DFT results

1. B1 niobium monocarbide, -1.6% biaxial strain in the (110) plane: MACE-MPA-0 (machine-learned potential) volume 11.2 Å³/atom [experiment: unstrained NbC (Fm-3m): volume 11.16 Å³/atom (diffraction)]
2. Fe3Ge in Fm-3m: DFT (LDA) volume 10.8 Å³/atom [experiment: Fe3Ge (P63/mmc): volume 12.21 Å³/atom (diffraction)]